Calculated properties

At the HISS level, the Zn₂TlCsSb₂(11-20) surface in P-3m1 (4.5 Å thick film) shows a calculated minimum direct band gap of 1.535 eV. At the HSE level, a neutral vanadium-on-Bi antisite defect (site 2 of 2) in V₂Bi₄O₁₁ in P-1 (34 atoms per supercell) shows an average outward breathing displacement of the defect's nearest neighbours of -0.233 angstrom and a maximum host-atom displacement Δr_max of 1.070 angstrom. According to r²SCAN, the YCa₄Se₅(110) surface in I4/m (13.0 Å thick film) has a surface formation energy of 0.7 J m-2. According to GGA-PBEsol, a neutral Ag-on-Cu antisite in AgCuAsO4 in I-4 (28-atom cell) (remark: doubtful) has a net magnetic moment of the simulation cell (spin only) of 1.926 μ_B. According to GGA-PBEsol, a neutral Ag vacancy in Ti2AgAl3 in Amm2 (36-atom cell, from the pure elements) has an E_f of 1.9 eV. At the HSE level, Cl_{S} in ordered GeS₀.₂₅Se₀.₇₅ in P2₁ (1/4 substitution) shows a calculated largest gap near EF of 1.337 eV and a calculated E_gap (HOMO-LUMO) of 0.000 eV. When GeS0.25Se0.75 (alloy, Pnma) is measured, the band gap is 1.27 eV (nanostructure, diffuse reflectance). At the optB88-vdW level, hexagonal nickel nitride shows a mean density of states in a window of roughly ±0.4 eV centred on EF of 0.712 states/eV per atom. According to GGA-PBEsol, CrTaHfN₃ in C2/m has a net magnetic moment μ of 0.3 μ_B/atom.